Computed values

| formula | symmetry | system | method | remark | result | experiment |
|---|---|---|---|---|---|---|
| Ta$_{2}$GaC MAX phase | P6$_{3}$/mmc, no. 194 | at 8 GPa | rSCAN | - | theoretical E$_{gap}$ 0.00 eV | - |
| La$_{2}$ScLuO$_{6}$ | Pm, no. 6 | - | r2SCAN meta-GGA | - | theoretical E$_{gap}$ 3.84 eV | - |
| LiIrSn2 | Cmcm | - | rMGGAC | - | theoretical E$_{gap}$ 0.00 eV | - |
| LiBrF$_{6}$ | R-3m, no. 166 | - | rSCAN | - | hole effective mass (harmonic mean over directions) 4.166 m_0 | - |
| Ag (silver) | Fm-3m, no. 225 | -1.5% biaxial strain in the (111) plane | DFT (PBEsol) | - | theoretical E$_{gap}$ 0.00 eV | unstrained Ag (Fm-3m): band gap = 0 eV (a metal, no gap) |
| CaIn | Pm-3m, no. 221 | - | HSE12s+SOC | - | c$_{44}$ 38.12 GPa; Poisson's ratio (Voigt–Reuss–Hill average) 0.229 | - |
| Rb$_{4}$AgH$_{5}$ | R-3m, no. 166 | - | SevenNet-0 (machine-learned potential) | - | lowest ω$_{opt}$(Γ) (< 0 if imaginary) -495.8 1/cm | - |
| Co$_{2}$Cu$_{4}$Al | R3m, no. 160 | - | DFT (PBEsol) | - | net magnetic moment μ 0.40 μB per atom | - |
| Sc$_{6}$CuGa$_{2}$ | P-62m, no. 189 | - | vdW-DF-cx | doubtful: the average over energy may be far from the value at the Fermi level itself, and can even change the other way | near-Fermi-level density of states (DOS, window half-width ≈ 0.2 eV) 1.631 states/eV per atom | - |
| C$_{6}$H$_{4}$BBrO$_{2}$ | C2/c, no. 15 | -2.25% biaxial strain in the (001) plane, other dimensions held | HSE06+D3 | - | theoretical E$_{gap}$ 4.74 eV | - |
| ZrCoNi$_{6}$ | P4/mmm, no. 123 | - | PBEsol+SOC | - | net magnetic moment μ 0.43 μB per atom | - |
| URhGa$_{5}$ | P4/mmm, no. 123 | +0.8% uniaxial strain along [100] | r2SCAN+SOC | - | near-Fermi-level density of states (DOS, window half-width ≈ 0.2 eV) 0.656 states/eV per atom | - |
| RaAgSF | P4/nmm, no. 129 | +3% uniaxial strain along [001] | TASK | - | m$_{e}$* 0.43 m_0 | - |
| B$_{3}$P$_{2}$As | P3m1, no. 156 | - | HSE12 | - | theoretical E$_{gap}$ 2.02 eV | - |
| ordered AlTa$_{0.5}$Nb$_{0.5}$O$_{4}$ | Cm, no. 8 | -2% biaxial strain in the (100) plane | DFT (PBEsol) | doubtful | hole effective mass (harmonic mean over directions) 3.017 m_0 | - |
| C$_{6}$H$_{10}$S$_{6}$ | C2, no. 5 | at 6 GPa | rVV10 | - | m$_{e}$* 1.46 m_0 | - |
| Mn$_{3}$FePt$_{4}$ | P4/mmm, no. 123 | - | DFT (PBEsol) | not the ground state | c$_{13}$ 175.9 GPa; c$_{33}$ 270.1 GPa; c$_{44}$ 112.0 GPa; largest local magnetic moment (spin contribution) 3.721 Bohr magnetons; Poisson's ratio (Voigt–Reuss–Hill average) 0.318; v$_{L}$ (polycrystal) 4.332 km/s | - |
| Xe | P63/mmc | - | DD-r2SCANH | doubtful: the result may owe much to the strain of another method's geometry | median optical transition energy E$_{med}$ 14.07 eV | - |
| TiGeO4 | C2/m | - | DFT (PBEsol) | - | photon energy at which the absorption coefficient reaches 10 μm⁻¹ 3.229 eV; R(589 nm) 18.57 %; n at 589 nm 2.515; absorption index k at 589 nm 0.000; n at 193 nm 2.301; absorption index k at 193 nm 0.974 | - |
| La$_{4}$PSe$_{3}$ | I4/mmm, no. 139 | +2.25% biaxial strain in the (001) plane, other dimensions held | r2SCAN meta-GGA | - | near-Fermi-level density of states (DOS, window half-width ≈ 0.2 eV) 0.520 states/eV per atom; E(ε) − E(0) 16.68 meV per atom; average in-plane stress (tensile positive) 3.886 GPa | - |
| ZrPd$_{8}$ | I4/mmm, no. 139 | - | r2SCAN meta-GGA | - | cell parameter a 8.384 Å; c-axis length 3.962 Å; density 11.24 g cm⁻³; mean nearest-neighbor separation 2.790 Å; distance from palladium to the closest atom in its first coordination shell 2.787 Å; largest Pd–ligand distance in the first coordination shell 2.810 Å | - |
| SmMn2Ge2 | I4/mmm | - | HISS | - | theoretical E$_{gap}$ 0.00 eV | - |
| SnAu$_{2}$InBi | P3m1, no. 156 | - | r2SCAN meta-GGA | - | near-Fermi-level density of states (DOS, window half-width ≈ 0.2 eV) 0.345 states/eV per atom | - |
| TaIr3 | Pmmn | - | HSE06 hybrid DFT | - | transverse elastic wave velocity in the polycrystal 3.113 km/s; elastic Debye temperature θ$_{D}$ 420.3 K | - |